First-principles data

nickel(II) oxide (Fm3̄m), no spin
functional: LDA
electronic DOS in a window of about ±0.4 eV centered on the Fermi energy: 0.974 states/eV per atom

MnPd8 (I4/mmm), spins ferromagnetic
functional: HSE12s
electronic DOS in a window of about ±0.4 eV centered on the Fermi energy: 0.431 states/eV per atom
spin polarization P close to the Fermi level: -59.16 %
max. atomic spin moment m_s: 4.500 μ_B

Pt₃NbS₈ (C2/m)
functional: SOGGA
electronic DOS in a window of about ±0.4 eV centered on the Fermi energy: 0.270 states/eV per atom

W₄Se₆TeS (P1)
functional: r²SCAN+D3(BJ)
electronic DOS in a window of about ±0.4 eV centered on the Fermi energy: 0.213 states/eV per atom

Y4Sb3Bi (Pmmm)
functional: GGA-PBEsol
electronic DOS in a window of about ±0.4 eV centered on the Fermi energy: 0.155 states/eV per atom
ΔE relative to the I4/mmm configuration: -0.621 meV per atom

Al₇InN₂As₆ (Pmm2)
functional: r²SCAN-L
electronic DOS in a window of about ±0.4 eV centered on the Fermi energy: 0.122 states/eV per atom

Hf4NiPd7Sn4 (P-43m)
functional: HSE
electronic DOS in a window of about ±0.4 eV centered on the Fermi energy: 0.286 states/eV per atom

In₂Sb₄N₃P₃ (P3m1), on the lattice of Ga2Sb4N3P3
functional: r²SCAN+rVV10
electronic DOS in a window of about ±0.4 eV centered on the Fermi energy: 0.355 states/eV per atom

Au6Sn5 (C2/c), -0.75% biaxial strain in the (001) plane
functional: AM05
electronic DOS in a window of about ±0.4 eV centered on the Fermi energy: 0.366 states/eV per atom

Pb₈AgCuAu₂Ni₄ (C2/m), at 3 GPa
functional: LDA
electronic DOS in a window of about ±0.4 eV centered on the Fermi energy: 0.533 states/eV per atom

Sr4Ni5Pd3Sn2Ge6 (Fmm2), on the lattice of Sr4Pd3Au5Sn2Ge6
functional: HSE
electronic DOS in a window of about ±0.4 eV centered on the Fermi energy: 0.433 states/eV per atom

Ni₂CoRuSi₈ (R3̄m)
functional: HSE
electronic DOS in a window of about ±0.4 eV centered on the Fermi energy: 0.211 states/eV per atom

W₃NbSSe₇ (Cm)
functional: rev-vdW-DF2
electronic DOS in a window of about ±0.4 eV centered on the Fermi energy: 0.299 states/eV per atom

ferberite (FeWO4) (P2/c), +2.25% biaxial strain in the (001) plane, other dimensions held
functional: MVS
electronic DOS in a window of about ±0.4 eV centered on the Fermi energy: 0.456 states/eV per atom
spin polarization P close to the Fermi level: -99.42 %
max. atomic spin moment m_s: 3.764 μ_B
experiment: unstrained FeWO4 (P2/c): ordered moment = 4.75 μB (for Fe, 30 K, neutron powder diffraction)

IrSrBaO₄ (Cmcm)
functional: GGA-PBEsol
remark: doubtful: the cells may be in different spin or electronic states, so their differences needn't come from the stated change
electronic DOS in a window of about ±0.4 eV centered on the Fermi energy: 0.450 states/eV per atom

GaMoNb₄ (P4/mcc), on the lattice of Hf4MoGa
functional: HSE
electronic DOS in a window of about ±0.4 eV centered on the Fermi energy: 0.835 states/eV per atom